First-principles data

HISS predicts that NbIr (space group Pnma, no. 62) has a calculated bandgap of 0.00 eV. As measured, NbIr (phase not stated) has a band gap of 0 eV (a metal, no gap). rev-vdW-DF2 gives Al2SeSCl2 (space group Pm, no. 6) (ε = +2.4% along [010], all other strain components zero) a calculated bandgap of 3.21 eV. HSE06+D3(BJ) gives C6H6N4O2 (space group P-1, no. 2) ((100) biaxial strain, ε = +1%) a calculated bandgap of 3.87 eV. HSE06 predicts that Cu3AsTe4 (space group I-42m) has a calculated bandgap of 0.00 eV. PBEsol gives Ba3TiAl2O9 (space group P-3m1, no. 164) (lattice parameters set to Sr3TiAl2O9 values) a calculated bandgap of 0.00 eV. PBEsol predicts that WCo2Ni (space group I4/mmm) (at 5 GPa) has a calculated bandgap of 0.00 eV. r2SCAN+rVV10 predicts that Ba2AgIn4Al3 (space group P-4m2, no. 115) has a calculated bandgap of 0.00 eV. MS1 gives Nb3Si2 (space group P4/mbm, no. 127) ((100) biaxial strain, ε = +0.8%) a calculated bandgap of 0.00 eV. HSE06 predicts that Pb5ZnSe5Te (space group P3, no. 143) has a calculated bandgap of 1.05 eV. WC predicts that Sc2MnNi3 (space group Cmmm, no. 65) (uniaxial strain ∥ [001]: +1.6%) has a calculated bandgap of 0.00 eV. HSE06 gives NiAs-type magnesium telluride (space group P6_3/mmc, no. 194) (uniaxial strain ∥ [1-100]: +1%) a calculated bandgap of 1.44 eV. Experiment gives unstrained MgTe (F-43m) a band gap of 3.67 eV (2 K). PBEsol0 predicts that AlGaSSe2 (space group Imm2, no. 44) has a calculated bandgap of 3.51 eV. HSE06+D3(BJ) gives ZrTe2 (zirconium ditelluride) (space group Pa-3, no. 205) a calculated bandgap of 0.00 eV. r2SCAN predicts that PdAg2F5 (space group C2/m, no. 12) has a calculated bandgap of 0.00 eV. HSEsol gives RbLiH2Br2Cl2 (space group C2) (-1.2% uniaxial strain along [010]) a calculated bandgap of 5.54 eV. mBJ gives BaSrZr2O6 (space group Amm2, no. 38) ((100) biaxial strain, ε = +1%) a calculated bandgap of 4.27 eV.